Simulation summary

r²SCAN+rVV10 gives AlZrTe in P-3m1 a V/N of 24.8 Å³/atom. r²SCAN+rVV10 predicts that Cs2BaBr4 in I-42d has a V/N of 38.4 Å³/atom. r²SCAN+rVV10 predicts that BaGe2S5 in P31m has a V/N of 24.1 Å³/atom. When BaGe2S5 (Fd-3m) is measured, the volume is 25.84 Å³/atom (diffraction). r²SCAN predicts that Ba2Cd in I4/mmm has a V/N of 47.4 Å³/atom. Measurements on Ba2Cd (I4/mmm) find a volume of 46.23 Å³/atom (diffraction). rev-vdW-DF2 gives PtTa2S6 in C2/m a V/N of 19.4 Å³/atom. r²SCAN predicts that RbFeCuAs2 in I-4m2 has a V/N of 22.7 Å³/atom. r²SCAN gives AuHg in P-3m1 a V/N of 20.7 Å³/atom. r²SCAN predicts that La2MgIrO6 in P21/c has a V/N of 12.4 Å³/atom. r²SCAN predicts that KAuO2 in Cmcm has a V/N of 19.1 Å³/atom. Experiment gives KAuO2 (Pmmm) a volume of 15.75 Å³/atom (diffraction). PBE gives UTa4Si3 in C2/m a V/N of 16.9 Å³/atom. r²SCAN gives IrPS in Pmn21 a V/N of 15.7 Å³/atom. r²SCAN gives Heusler Pd2MnGe a V/N of 14.8 Å³/atom.